Relaxed structures from a DFT study of Cu on Dy's site in Dy2O3 (Ia-3)

They can include metastable forms and reference structures, such as a clean host or a free molecule. Learned potentials proposed many of the starting structures, and made any amorphous part.

A periodic cell (CuDy31O48, charge -2), relaxed in r2SCAN with forces of up to 0.17 eV/Å left:
80
Lattice="0 0 -10.5989 0 10.5989 0 10.5989 0 0" pbc="T T T"
Dy 2.641 2.999 -10.585
Dy 7.946 7.609 -10.586
Cu 1.125 0.172 -10.381
O 3.823 1.385 -9.551
O 6.781 3.908 -9.576
O 1.49 6.663 -9.55
O 8.885 9.079 -9.355
O 1.059 3.818 -9.211
O 6.324 6.762 -9.232
O 4.267 9.1 -9.216
O 6.635 1.018 -9.114
O 9.373 1.677 -9.106
O 3.93 4.259 -9.098
O 9.222 6.277 -9.114
O 1.38 9.497 -9.034
Dy 5.313 2.635 -8.31
Dy 10.534 7.989 -8.327
Dy 2.992 0.005 -7.956
Dy 8.309 0.028 -7.998
Dy 7.607 5.265 -7.97
Dy 2.297 5.308 -7.949
Dy 10.582 2.635 -7.619
Dy 5.326 7.955 -7.615
O 1.382 1.044 -6.787
O 9.219 4.257 -6.777
O 3.938 6.344 -6.803
O 6.673 9.565 -6.786
O 4.257 1.496 -6.674
O 6.35 3.785 -6.668
O 1.032 6.798 -6.685
O 9.584 9.11 -6.633
O 6.806 6.658 -6.356
O 3.807 9.215 -6.352
O 9.124 1.38 -6.276
O 1.513 3.945 -6.325
Dy 10.593 0.004 -5.289
Dy 2.641 2.296 -5.298
Dy 7.966 2.984 -5.276
Dy 5.306 5.291 -5.306
Dy 10.592 5.306 -5.308
Dy 2.636 7.601 -5.319
Dy 7.963 8.296 -5.313
Dy 5.299 10.587 -5.306
O 6.766 1.368 -4.274
O 3.803 3.924 -4.26
O 9.088 6.661 -4.265
O 1.496 9.217 -4.295
O 6.328 9.074 -3.955
O 1.057 1.491 -3.928
O 9.569 3.82 -3.924
O 4.25 6.786 -3.943
O 3.918 1.025 -3.814
O 6.667 4.248 -3.799
O 1.373 6.334 -3.817
O 9.22 9.535 -3.801
Dy 5.285 2.626 -2.996
Dy 0.01 7.956 -2.972
Dy 7.61 0.01 -2.65
Dy 2.987 5.298 -2.65
Dy 8.299 5.297 -2.645
Dy 2.294 10.549 -2.638
Dy 10.585 2.617 -2.303
Dy 5.306 7.941 -2.319
O 9.076 1.239 -1.706
O 1.388 4.272 -1.481
O 6.654 6.316 -1.519
O 1.21 8.947 -1.463
O 3.964 9.542 -1.514
O 6.26 1.461 -1.386
O 4.246 3.798 -1.381
O 9.547 6.795 -1.377
O 1.555 1.412 -1.108
O 6.795 9.204 -1.067
O 9.107 3.968 -1.029
O 3.815 6.653 -1.05
Dy 7.992 2.272 -0.041
Dy 0 5.297 -0.002
Dy 5.307 5.276 -0.012
Dy 2.648 8.255 -0.003
Dy 5.306 10.582 -0.007

A periodic cell (CuDy31O48, atomic moments summing to 1.9 μB), relaxed in r2SCAN with forces of up to 0.17 eV/Å left:
80
Lattice="0 0 -10.5989 0 10.5989 0 10.5989 0 0" pbc="T T T"
Dy 7.99 2.254 -10.583
Dy 2.632 2.973 -10.574
O 9.184 9.274 -9.657
O 3.826 1.378 -9.554
O 6.813 3.921 -9.558
O 1.495 6.698 -9.567
O 9.649 1.419 -9.272
O 1.046 3.828 -9.22
O 6.351 6.812 -9.24
O 4.217 9.111 -9.232
O 1.324 9.655 -9.19
O 6.696 1.032 -9.105
O 3.926 4.252 -9.099
O 9.229 6.382 -9.115
Dy 5.318 2.651 -8.297
Dy 0.016 7.994 -8.347
Dy 2.97 0.026 -7.969
Dy 7.615 5.31 -7.959
Dy 8.344 10.581 -7.996
Dy 2.305 5.32 -7.948
Dy 0.025 2.634 -7.626
Dy 5.289 7.957 -7.618
O 1.379 1.046 -6.773
O 9.238 4.248 -6.817
O 3.925 6.353 -6.793
O 6.678 9.555 -6.815
O 4.253 1.502 -6.675
O 6.352 3.809 -6.677
O 1.043 6.814 -6.681
O 9.562 9.103 -6.701
O 9.11 1.368 -6.381
O 6.789 6.674 -6.354
O 3.785 9.236 -6.354
O 1.501 3.928 -6.349
Dy 5.298 0 -5.302
Dy 10.597 0 -5.302
Dy 2.652 2.305 -5.285
Dy 7.958 2.983 -5.313
Dy -0.001 5.299 -5.302
Dy 5.298 5.299 -5.302
Dy 2.639 7.615 -5.291
Dy 7.945 8.293 -5.32
O 9.096 6.671 -4.254
O 6.811 1.362 -4.25
O 3.807 3.924 -4.25
O 1.487 9.23 -4.221
O 1.034 1.496 -3.903
O 9.554 3.785 -3.923
O 4.245 6.788 -3.926
O 6.343 9.097 -3.929
O 3.918 1.044 -3.789
O 6.672 4.246 -3.812
O 1.358 6.35 -3.786
O 9.217 9.552 -3.831
Dy 5.308 2.642 -2.986
Dy 10.571 7.964 -2.978
Dy 8.292 5.278 -2.655
Dy 2.253 0.018 -2.609
Dy 2.982 5.288 -2.644
Dy 7.626 10.572 -2.635
Dy 10.58 2.605 -2.256
Dy 5.278 7.947 -2.307
O 1.367 4.216 -1.489
O 6.671 6.346 -1.504
O 3.9 9.565 -1.499
O 9.272 0.943 -1.415
O 6.378 1.486 -1.373
O 4.245 3.786 -1.363
O 9.551 6.77 -1.383
O 0.945 9.182 -1.33
O 6.77 9.22 -1.05
O 9.101 3.9 -1.037
O 3.784 6.677 -1.045
O 1.412 1.324 -0.947
Dy 5.298 -0.001 -0.003
Dy 5.298 5.299 -0.003
Dy 10.598 5.299 -0.003
Dy 7.964 7.626 -0.029
Dy 2.607 8.344 -0.021
Cu 0 10.598 -0.004

A periodic cell (CuDy31O48, charge +2), relaxed in r2SCAN with forces of up to 0.19 eV/Å left:
80
Lattice="0 0 -10.5989 0 10.5989 0 10.5989 0 0" pbc="T T T"
Cu 0.005 0.006 -10.593
Dy 5.305 0.006 -10.593
Dy 7.976 2.27 -10.563
Dy 0.005 5.305 -10.593
Dy 5.305 5.305 -10.593
Dy 2.654 2.983 -10.54
O 9.287 9.336 -9.731
O 3.841 1.387 -9.553
O 1.504 6.721 -9.556
O 6.823 3.926 -9.547
O 9.743 1.324 -9.324
O 1.275 9.744 -9.275
O 1.046 3.841 -9.212
O 6.359 6.829 -9.239
O 4.18 9.115 -9.228
O 6.721 1.043 -9.094
O 3.922 4.249 -9.102
O 9.239 6.432 -9.103
Dy 5.333 2.664 -8.283
Dy 0.036 7.976 -8.329
Dy 8.34 10.576 -7.964
Dy 2.983 0.06 -7.945
Dy 2.316 5.334 -7.935
Dy 7.623 5.325 -7.946
Dy 0.059 2.654 -7.616
Dy 5.286 7.958 -7.611
O 1.386 1.047 -6.758
O 9.25 4.252 -6.817
O 3.927 6.36 -6.781
O 6.685 9.56 -6.811
O 4.249 1.497 -6.677
O 6.36 3.818 -6.672
O 1.052 6.823 -6.673
O 9.568 9.107 -6.709
O 9.115 1.371 -6.419
O 1.496 3.922 -6.35
O 6.793 6.684 -6.348
O 3.782 9.251 -6.348
Dy 0.005 0.006 -5.294
Dy 5.305 0.007 -5.294
Dy 2.663 2.316 -5.265
Dy 7.958 2.988 -5.313
Dy 0.006 5.306 -5.294
Dy 5.305 5.305 -5.294
Dy 2.653 7.623 -5.274
Dy 7.947 8.296 -5.322
O 6.829 1.36 -4.24
O 3.817 3.927 -4.239
O 9.114 6.689 -4.238
O 1.496 9.24 -4.168
O 1.043 1.505 -3.878
O 9.559 3.788 -3.914
O 4.251 6.793 -3.915
O 6.361 9.115 -3.91
O 3.925 1.052 -3.776
O 6.684 4.251 -3.806
O 1.36 6.359 -3.77
O 9.224 9.564 -3.829
Dy 5.325 2.653 -2.976
Dy 10.551 7.956 -2.972
Dy 8.296 5.277 -2.652
Dy 2.27 0.036 -2.623
Dy 2.987 5.286 -2.641
Dy 7.627 10.552 -2.643
Dy 10.575 2.635 -2.259
Dy 5.277 7.947 -2.304
O 1.371 4.18 -1.484
O 6.689 6.361 -1.484
O 3.89 9.569 -1.492
O 6.431 1.496 -1.36
O 9.564 6.77 -1.375
O 9.335 0.869 -1.313
O 4.251 3.782 -1.349
O 0.868 9.287 -1.263
O 9.107 3.89 -1.03
O 3.787 6.685 -1.04
O 6.77 9.224 -1.035
O 1.323 1.275 -0.855
Dy 7.956 7.628 -0.047
Dy 2.635 8.34 -0.023

A periodic cell (CuDy31O48, charge -4), relaxed in r2SCAN with forces of up to 0.15 eV/Å left:
80
Lattice="0 0 -10.5989 0 10.5989 0 10.5989 0 0" pbc="T T T"
Dy 7.939 7.616 -10.582
Dy 2.6 8.314 -10.564
Dy 2.537 2.897 -10.489
Cu 0.805 0.818 -9.791
O 3.965 1.423 -9.614
O 6.766 3.928 -9.581
O 1.483 6.647 -9.593
O 8.906 9.097 -9.37
O 0.986 3.965 -9.177
O 6.316 6.778 -9.224
O 4.313 9.139 -9.232
O 6.648 1.006 -9.116
O 9.251 1.751 -9.081
O 3.918 4.263 -9.069
O 9.187 6.287 -9.13
O 1.518 9.249 -8.846
Dy 5.323 2.634 -8.32
Dy 10.534 7.966 -8.292
Dy 2.894 0.112 -8.064
Dy 8.313 0.034 -7.998
Dy 2.279 5.324 -7.964
Dy 7.609 5.266 -7.965
Dy 0.11 2.537 -7.702
Dy 5.295 7.993 -7.615
O 9.215 4.277 -6.774
O 3.935 6.353 -6.802
O 6.68 9.571 -6.792
O 4.262 1.529 -6.681
O 6.354 3.797 -6.663
O 1.017 6.767 -6.671
O 1.422 0.987 -6.634
O 9.552 9.088 -6.621
O 6.791 6.665 -6.352
O 9.138 1.367 -6.286
O 1.529 3.918 -6.336
O 3.824 9.216 -6.322
Dy 5.281 -0.001 -5.336
Dy 2.635 2.28 -5.275
Dy 7.992 2.984 -5.303
Dy -0.001 5.263 -5.318
Dy 5.291 5.292 -5.308
Dy 2.633 7.61 -5.334
Dy 7.948 8.288 -5.305
Dy 10.59 10.588 -5.276
O 6.777 1.375 -4.283
O 9.083 6.641 -4.282
O 1.469 9.188 -4.312
O 3.798 3.936 -4.245
O 1.007 1.484 -3.951
O 6.318 9.083 -3.958
O 9.57 3.807 -3.919
O 4.246 6.791 -3.935
O 3.928 1.018 -3.832
O 6.665 4.247 -3.808
O 1.376 6.316 -3.822
O 9.204 9.51 -3.785
Dy 5.266 2.634 -2.989
Dy 0.018 7.939 -2.982
Dy 7.616 0.018 -2.66
Dy 8.288 5.294 -2.651
Dy 2.984 5.296 -2.606
Dy 2.308 10.535 -2.633
Dy 0.035 2.602 -2.286
Dy 5.293 7.948 -2.311
O 9.098 1.229 -1.691
O 1.367 4.313 -1.461
O 6.641 6.317 -1.516
O 1.23 8.908 -1.501
O 3.979 9.552 -1.511
O 6.288 1.47 -1.411
O 4.276 3.824 -1.383
O 9.509 6.814 -1.395
O 1.751 1.518 -1.349
O 6.813 9.204 -1.09
O 9.088 3.978 -1.047
O 3.807 6.681 -1.027
Dy 7.966 2.307 -0.064
Dy 5.263 5.281 -0.001
Dy 10.588 5.324 -0.009
Dy 5.324 10.591 -0.011

A periodic cell (CuDy31O48, charge -3, atomic moments summing to 0.7 μB), relaxed in r2SCAN with forces of up to 0.11 eV/Å left:
80
Lattice="0 0 -10.5989 0 10.5989 0 10.5989 0 0" pbc="T T T"
Dy 7.93 7.598 -10.596
Dy 2.611 8.319 -10.593
Dy 2.558 2.922 -10.507
Cu 0.676 0.677 -9.925
O 3.941 1.395 -9.614
O 6.787 3.911 -9.583
O 1.484 6.692 -9.566
O 8.874 9.07 -9.367
O 9.477 1.555 -9.21
O 0.986 3.943 -9.206
O 6.305 6.763 -9.235
O 4.278 9.134 -9.221
O 6.692 1.035 -9.116
O 3.914 4.254 -9.082
O 9.208 6.293 -9.13
O 1.391 9.477 -9.045
Dy 5.324 2.636 -8.321
Dy 10.545 8.004 -8.334
Dy 8.317 0.007 -7.991
Dy 2.922 0.094 -8.041
Dy 2.278 5.325 -7.964
Dy 7.613 5.271 -7.976
Dy 0.093 2.56 -7.679
Dy 5.29 7.975 -7.623
O 9.226 4.241 -6.813
O 3.926 6.35 -6.802
O 6.665 9.563 -6.798
O 1.395 0.988 -6.659
O 4.253 1.519 -6.684
O 6.349 3.799 -6.674
O 1.017 6.791 -6.689
O 9.565 9.099 -6.63
O 6.786 6.66 -6.365
O 3.788 9.227 -6.359
O 9.133 1.38 -6.324
O 1.517 3.916 -6.346
Dy 2.636 2.281 -5.276
Dy 7.973 2.978 -5.311
Dy 5.291 5.293 -5.308
Dy 10.585 5.273 -5.336
Dy 2.624 7.613 -5.33
Dy 7.941 8.284 -5.316
Dy 5.265 10.587 -5.328
Dy 10.578 10.596 -5.265
O 6.764 1.366 -4.294
O 3.798 3.927 -4.251
O 9.071 6.633 -4.296
O 1.469 9.209 -4.308
O 6.305 9.072 -3.968
O 1.035 1.486 -3.908
O 9.562 3.803 -3.935
O 4.235 6.789 -3.94
O 3.911 1.018 -3.81
O 6.66 4.236 -3.814
O 1.365 6.306 -3.837
O 9.192 9.511 -3.798
Dy 5.27 2.626 -2.987
Dy 0.004 7.932 -3.003
Dy 7.598 0.005 -2.668
Dy 8.284 5.285 -2.659
Dy 2.978 5.291 -2.627
Dy 2.266 10.546 -2.597
Dy 0.007 2.612 -2.283
Dy 5.285 7.941 -2.316
O 9.072 1.234 -1.726
O 1.379 4.278 -1.468
O 6.631 6.304 -1.529
O 1.234 8.874 -1.53
O 3.971 9.566 -1.502
O 6.293 1.472 -1.393
O 4.239 3.788 -1.374
O 9.509 6.803 -1.408
O 1.553 1.39 -1.123
O 6.802 9.193 -1.091
O 9.098 3.97 -1.035
O 3.802 6.667 -1.038
Dy 8.003 2.266 -0.055
Dy 5.271 5.266 -0.015
Dy 10.595 5.336 -0.023
Dy 5.335 10.579 -0.005

A periodic cell (CuDy31O48, charge -1, atomic moments summing to 1 μB), relaxed in r2SCAN:
80
Lattice="0 0 -10.5989 0 10.5989 0 10.5989 0 0" pbc="T T T"
Dy 7.999 2.258 -10.563
Dy 2.631 2.974 -10.597
O 3.821 1.385 -9.553
O 6.802 3.922 -9.556
O 1.486 6.704 -9.567
O 9.077 9.226 -9.563
O 9.525 1.54 -9.167
O 1.05 3.825 -9.221
O 6.342 6.804 -9.233
O 4.22 9.118 -9.228
O 1.291 9.68 -9.232
O 6.662 1.031 -9.101
O 3.93 4.265 -9.094
O 9.227 6.35 -9.111
Dy 10.587 8.018 -8.365
Dy 5.306 2.65 -8.296
Dy 2.955 0.024 -7.989
Dy 8.33 0.006 -7.989
Dy 2.295 5.319 -7.955
Dy 7.611 5.303 -7.957
Dy 10.597 2.639 -7.616
Dy 5.291 7.966 -7.618
O 1.374 1.049 -6.783
O 9.225 4.258 -6.793
O 3.925 6.352 -6.799
O 6.671 9.557 -6.801
O 4.245 1.499 -6.678
O 6.347 3.804 -6.671
O 1.033 6.818 -6.692
O 9.564 9.108 -6.687
O 6.786 6.674 -6.354
O 3.783 9.239 -6.364
O 9.112 1.374 -6.324
O 1.513 3.941 -6.336
Dy 5.298 -0.001 -5.302
Dy 10.597 0 -5.302
Dy 2.647 2.302 -5.287
Dy 7.96 2.986 -5.297
Dy 5.298 5.299 -5.303
Dy 10.597 5.299 -5.302
Dy 2.637 7.612 -5.306
Dy 7.949 8.296 -5.317
O 3.81 3.924 -4.25
O 9.083 6.657 -4.267
O 1.484 9.224 -4.279
O 6.812 1.36 -4.24
O 1.033 1.49 -3.917
O 9.563 3.78 -3.911
O 4.251 6.794 -3.934
O 6.351 9.099 -3.926
O 3.926 1.042 -3.802
O 6.671 4.247 -3.805
O 1.371 6.34 -3.811
O 9.222 9.549 -3.821
Dy 5.306 2.633 -2.986
Dy -0.001 7.959 -2.988
Dy 2.986 5.296 -2.646
Dy 8.301 5.279 -2.648
Dy 2.267 10.592 -2.615
Dy 7.642 10.575 -2.615
Dy 5.29 7.948 -2.309
Dy 0.009 2.58 -2.238
O 1.37 4.248 -1.493
O 6.667 6.334 -1.509
O 3.934 9.567 -1.503
O 9.305 0.917 -1.372
O 6.376 1.48 -1.376
O 4.255 3.794 -1.371
O 9.546 6.774 -1.383
O 1.07 9.06 -1.436
O 6.776 9.213 -1.051
O 1.52 1.373 -1.041
O 9.111 3.895 -1.036
O 3.795 6.676 -1.047
Dy 5.298 0 -0.003
Dy -0.001 5.299 -0.003
Dy 5.298 5.299 -0.003
Dy 7.965 7.625 -0.006
Dy 2.597 8.34 -0.041
Cu 10.598 10.597 -0.003

A periodic cell (CuDy31O48, charge +1, atomic moments summing to 0.9 μB), relaxed in r2SCAN with forces of up to 0.17 eV/Å left:
80
Lattice="0 0 -10.5989 0 10.5989 0 10.5989 0 0" pbc="T T T"
Dy 7.969 2.276 -10.551
Dy 2.634 2.973 -10.552
O 9.277 9.357 -9.74
O 3.825 1.382 -9.56
O 1.492 6.716 -9.567
O 6.805 3.928 -9.547
O 1.26 9.754 -9.314
O 9.597 1.479 -9.217
O 1.044 3.838 -9.216
O 6.355 6.827 -9.249
O 4.181 9.119 -9.232
O 6.682 1.035 -9.095
O 3.911 4.246 -9.112
O 9.232 6.423 -9.113
Dy 0.023 7.995 -8.357
Dy 5.313 2.66 -8.287
Dy 2.968 0.049 -7.967
Dy 8.34 0.009 -7.974
Dy 7.611 5.324 -7.951
Dy 2.305 5.327 -7.943
Dy 0.022 2.655 -7.608
Dy 5.28 7.961 -7.622
O 1.373 1.044 -6.771
O 9.232 4.258 -6.811
O 3.926 6.352 -6.796
O 6.676 9.557 -6.814
O 4.235 1.491 -6.685
O 6.35 3.811 -6.676
O 1.039 6.824 -6.69
O 9.56 9.111 -6.727
O 9.103 1.37 -6.371
O 6.782 6.681 -6.358
O 3.779 9.243 -6.362
O 1.505 3.934 -6.342
Dy -0.001 -0.001 -5.302
Dy 5.298 0 -5.302
Dy 2.651 2.307 -5.273
Dy 7.949 2.987 -5.306
Dy 5.298 5.299 -5.302
Dy 10.598 5.299 -5.302
Dy 2.647 7.611 -5.299
Dy 7.945 8.291 -5.33
O 9.091 6.663 -4.263
O 6.818 1.355 -4.242
O 3.814 3.917 -4.247
O 1.493 9.229 -4.233
O 1.035 1.487 -3.877
O 9.557 3.774 -3.913
O 4.246 6.787 -3.927
O 6.361 9.108 -3.92
O 3.921 1.041 -3.79
O 6.671 4.245 -3.807
O 1.364 6.341 -3.793
O 9.223 9.555 -3.834
Dy 5.315 2.637 -2.982
Dy 10.573 7.944 -2.997
Dy 2.985 5.274 -2.653
Dy 8.292 5.272 -2.662
Dy 7.628 10.549 -2.636
Dy 2.256 10.59 -2.629
Dy 5.284 7.938 -2.316
Dy 10.573 2.604 -2.247
O 1.364 4.175 -1.491
O 6.686 6.352 -1.491
O 3.914 9.563 -1.509
O 6.417 1.48 -1.371
O 4.242 3.772 -1.355
O 9.553 6.76 -1.388
O 1.001 9.117 -1.388
O 9.336 0.845 -1.289
O 3.791 6.67 -1.058
O 9.104 3.882 -1.038
O 6.771 9.216 -1.043
O 1.32 1.242 -0.863
Dy 7.963 7.626 -0.052
Dy 2.628 8.322 -0.051
Dy 5.298 0 -0.003
Cu 10.597 0 -0.002
Dy 5.298 5.299 -0.002
Dy 10.597 5.299 -0.003

A periodic cell (CuDy31O48, charge -2), relaxed in r2SCAN with forces of up to 0.15 eV/Å left:
80
Lattice="0 0 -10.5989 0 10.5989 0 10.5989 0 0" pbc="T T T"
Dy 0.038 0.003 -10.568
Dy 2.619 2.991 -10.593
Dy 5.279 5.31 -10.579
Dy 7.925 7.605 -10.586
Dy 2.659 8.321 -10.544
Dy 5.261 10.541 -10.539
O 3.796 1.378 -9.617
O 6.781 3.914 -9.562
O 1.501 6.651 -9.567
O 9.072 9.233 -9.56
O 4.432 8.873 -9.388
O 9.529 1.511 -9.234
O 1.002 3.836 -9.244
O 6.38 6.743 -9.214
O 1.307 9.486 -9.182
O 6.661 1.037 -9.097
O 3.904 4.25 -9.104
O 9.235 6.341 -9.117
Cu 2.539 0.935 -8.266
Dy 5.266 2.616 -8.28
Dy 0.017 7.966 -8.304
Dy 8.29 0.002 -7.956
Dy 2.291 5.296 -7.952
Dy 7.6 5.299 -7.954
Dy 0.004 2.65 -7.629
Dy 5.254 7.994 -7.585
O 1.35 1.056 -6.818
O 9.238 4.259 -6.795
O 3.912 6.294 -6.804
O 6.7 9.568 -6.806
O 6.375 3.825 -6.69
O 1.035 6.786 -6.674
O 9.553 9.102 -6.683
O 4.421 1.673 -6.519
O 9.103 1.374 -6.35
O 1.493 3.928 -6.343
O 6.793 6.67 -6.334
O 3.988 9.059 -6.098
Dy 5.274 0.002 -5.342
Dy 2.682 2.289 -5.339
Dy 7.94 2.985 -5.307
Dy -0.001 5.299 -5.303
Dy 5.292 5.285 -5.315
Dy 2.672 7.594 -5.296
Dy 7.935 8.3 -5.305
Dy 0.028 10.584 -5.338
O 9.092 6.67 -4.263
O 1.482 9.21 -4.265
O 6.825 1.383 -4.22
O 3.791 3.918 -4.249
O 1.028 1.488 -3.949
O 9.54 3.807 -3.932
O 4.26 6.753 -3.91
O 6.372 9.092 -3.908
O 3.915 1.04 -3.786
O 6.663 4.251 -3.806
O 1.353 6.327 -3.779
O 9.235 9.562 -3.822
Dy 5.292 2.625 -2.992
Dy 10.594 7.96 -2.997
Dy 8.275 5.304 -2.656
Dy 2.292 10.593 -2.663
Dy 2.989 5.287 -2.645
Dy 7.601 10.592 -2.644
Dy 10.582 2.636 -2.323
Dy 5.281 7.955 -2.303
O 9.217 1.054 -1.504
O 1.35 4.247 -1.507
O 6.655 6.335 -1.495
O 3.907 9.563 -1.517
O 6.33 1.478 -1.366
O 4.246 3.791 -1.366
O 9.529 6.805 -1.383
O 1.024 9.121 -1.405
O 1.483 1.384 -1.077
O 9.082 3.93 -1.057
O 3.785 6.655 -1.057
O 6.793 9.212 -1.051
Dy 7.922 2.298 -0.009
Dy 10.588 5.316 -0.015

A periodic cell (CuDy31O48), relaxed in r2SCAN with forces of up to 0.13 eV/Å left:
80
Lattice="0 0 -10.5989 0 10.5989 0 10.5989 0 0" pbc="T T T"
Dy 7.928 2.316 -10.592
Dy 5.284 5.315 -10.595
Dy 5.253 0.053 -10.532
O 3.957 1.547 -9.751
O 6.798 3.961 -9.564
O 9.131 9.233 -9.553
O 1.459 6.684 -9.541
O 9.544 1.506 -9.227
O 1.027 3.805 -9.23
O 6.292 6.874 -9.223
O 6.694 1.036 -9.077
O 3.91 4.317 -9.1
O 9.21 6.363 -9.101
O 1.356 9.645 -9.076
O 3.96 9.165 -9.007
Dy 5.263 2.634 -8.299
Dy 10.568 7.931 -8.269
Dy 2.293 5.291 -7.953
Dy 7.601 5.304 -7.945
Dy 8.304 10.591 -7.941
Cu 2.686 10.014 -7.818
Dy 0.04 2.603 -7.631
Dy 5.277 7.958 -7.566
O 9.266 4.213 -6.854
O 1.569 0.658 -6.844
O 3.903 6.367 -6.778
O 6.668 9.549 -6.795
O 6.403 3.857 -6.683
O 1.03 6.772 -6.663
O 9.528 9.064 -6.658
O 4.47 1.718 -6.506
O 1.508 3.832 -6.368
O 9.19 1.348 -6.345
O 6.761 6.684 -6.338
O 3.73 9.322 -6.349
Dy 5.31 0.068 -5.344
Dy 2.73 2.25 -5.331
Dy 7.95 2.972 -5.325
Dy 0.001 5.259 -5.305
Dy 5.287 5.267 -5.31
Dy 2.625 7.596 -5.279
Dy 7.926 8.28 -5.281
Dy 0.035 10.524 -5.288
O 9.103 6.643 -4.268
O 6.824 1.373 -4.24
O 3.785 3.907 -4.248
O 1.503 9.189 -4.195
O 1.044 1.466 -3.967
O 9.537 3.792 -3.949
O 4.245 6.8 -3.929
O 6.326 9.112 -3.922
O 3.937 1.016 -3.766
O 6.664 4.242 -3.815
O 1.364 6.327 -3.825
O 9.226 9.523 -3.789
Dy 5.298 2.643 -2.98
Dy 10.585 7.922 -2.979
Dy 2.991 5.3 -2.652
Dy 8.27 5.289 -2.657
Dy 2.313 0.001 -2.633
Dy 7.592 10.587 -2.636
Dy 10.596 2.65 -2.337
Dy 5.285 7.968 -2.295
O 9.218 1.052 -1.496
O 1.345 4.278 -1.525
O 6.661 6.356 -1.499
O 6.33 1.475 -1.352
O 4.264 3.846 -1.391
O 9.535 6.784 -1.371
O 3.907 9.544 -1.419
O 1.012 9.099 -1.339
O 1.48 1.392 -1.072
O 9.092 3.919 -1.061
O 3.778 6.694 -1.031
O 6.78 9.225 -1.029
Dy 10.587 0.051 -0.015
Dy 2.665 3.011 -0.013
Dy 10.575 5.285 -0.004
Dy 7.938 7.623 -0.007
Dy 2.596 8.291 0

A periodic cell (CuDy31O48, atomic moments summing to 1.9 μB), relaxed in r2SCAN with forces of up to 0.19 eV/Å left:
80
Lattice="0 0 -10.5989 0 10.5989 0 10.5989 0 0" pbc="T T T"
Dy 0.041 0.041 -10.586
Dy 5.288 0.009 -10.58
Dy 7.949 7.621 -10.592
Dy 2.66 8.339 -10.57
O 6.785 3.931 -9.562
O 1.499 6.702 -9.558
O 9.156 9.24 -9.567
O 3.709 1.336 -9.529
O 9.546 1.51 -9.24
O 1.03 3.819 -9.245
O 6.318 6.819 -9.235
O 4.222 9.2 -9.155
O 6.67 1.052 -9.112
O 3.914 4.235 -9.117
O 9.226 6.366 -9.09
O 1.473 9.656 -9.051
Dy 5.273 2.623 -8.304
Dy 0.04 7.976 -8.289
Cu 2.951 0.097 -8.053
Dy 2.301 5.297 -7.958
Dy 7.599 5.301 -7.957
Dy 8.303 10.597 -7.961
Dy 0.024 2.631 -7.636
Dy 5.262 7.979 -7.585
O 1.456 0.98 -6.902
O 4.2 1.38 -6.783
O 9.219 4.235 -6.818
O 3.916 6.319 -6.804
O 6.691 9.549 -6.809
O 6.314 3.76 -6.68
O 1.033 6.779 -6.679
O 9.555 9.089 -6.689
O 9.15 1.355 -6.357
O 1.495 3.902 -6.363
O 6.784 6.662 -6.349
O 3.839 9.155 -6.253
Dy 2.659 2.259 -5.359
Dy 7.953 2.969 -5.315
Dy 5.291 5.287 -5.309
Dy 10.593 5.285 -5.311
Dy 2.646 7.588 -5.303
Dy 7.951 8.284 -5.309
Dy 0.045 10.552 -5.347
Dy 5.277 10.561 -5.346
O 6.797 1.364 -4.266
O 3.795 3.902 -4.279
O 9.105 6.668 -4.26
O 1.496 9.203 -4.237
O 1.049 1.485 -3.986
O 9.543 3.796 -3.944
O 4.253 6.773 -3.922
O 6.352 9.094 -3.93
O 3.927 1.035 -3.844
O 6.671 4.244 -3.817
O 1.356 6.321 -3.796
O 9.241 9.559 -3.829
Dy 5.294 2.637 -3.012
Dy 0 7.946 -2.987
Dy 2.992 5.291 -2.656
Dy 8.281 5.299 -2.66
Dy 2.316 10.594 -2.67
Dy 7.607 10.597 -2.663
Dy 10.596 2.648 -2.339
Dy 5.295 7.948 -2.31
O 9.235 1.046 -1.501
O 1.361 4.255 -1.499
O 6.669 6.348 -1.497
O 3.929 9.563 -1.485
O 6.332 1.495 -1.375
O 4.245 3.792 -1.378
O 9.539 6.803 -1.373
O 1.049 9.109 -1.346
O 1.503 1.385 -1.096
O 9.105 3.931 -1.06
O 3.796 6.685 -1.036
O 6.783 9.236 -1.03
Dy 7.946 2.315 -0.014
Dy 2.623 2.994 -0.01
Dy 5.29 5.303 -0.003
Dy 10.59 5.316 -0.009
